Formula, Symmetry, System, Method, Remark, Result, observed
tetragonal iron disilicide (FeSi2), P4/mmm, "+2% [001] uniaxial strain, lateral dimensions fixed", DFT (LDA), -, calculated band gap 0.0 eV, "unstrained FeSi2 (β, Cmce): band gap 0.85 eV (direct)"
Be2Zn2STe3, Pmm2, -, DFT-r2SCAN, -, density 5.039 g/cm³; mean distance to the nearest neighbour 2.432 Å; lattice constant a 4.021 Å; lattice constant b 4.044 Å; lattice constant c 11.42 Å; mean distance from the Zn site to its 4 nearest neighbours 2.546 Å, -
tetragonal cupric sulfate (CuSO4), I-4, -, DFT-HSE06, "doubtful: the cells may be in different spin or electronic states, so their differences needn't come from the stated change; without LO-TO splitting", highest zone-center phonon frequency 1106 cm⁻¹, "CuSO4 (Pnma): highest zone-centre phonon 1195 cm⁻¹ (powder, Raman)"
cubic Pt2CuIn, Fm-3m, -, HSEsol, -, calculated band gap 0.0 eV, -
CsKAg2O4, C2, -, DFT-r2SCAN, -, volume 23 Å³ per atom, -
monoclinic PbSi7, Cm, -, optB86b-vdW, -, density of states within about 0.2 eV of the Fermi level 0.040 states/eV per atom, -
tetragonal Y3IrZn2, P4/mmm, -, BLYP, -, volume 23 Å³ per atom, -
RbKP2F8, C2, -, DFT-PBEsol, -, shear modulus (Hill average) 4.58 GPa; Young's modulus (Hill average) 12.41 GPa; Poisson's ratio (Hill average) 0.356; longitudinal speed of sound in a polycrystal 2.775 km/s; transverse speed of sound in a polycrystal 1.312 km/s, -
MgYPt4, F-43m, on the lattice of MgYNi4, DFT-HSE06, without LO-TO splitting, highest zone-center phonon frequency 405 cm⁻¹, -
trigonal LiMn3S4F2, P-3m1, -2% strain applied along the [11-20] axis, r²SCAN+rVV10, -, volume 16 Å³ per atom, -
trigonal Sc3Pt2, P-3m1, -, DFT-r2SCAN, -, volume 20 Å³ per atom, -
rhombohedral Cu5Sn, R32, -, DFT-r2SCAN, -, density 9.196 g/cm³; mean distance to the nearest neighbour 2.603 Å; lattice constant a 4.593 Å; lattice constant c 12.94 Å; mean distance from the Cu site to its 12 nearest neighbours 2.647 Å, -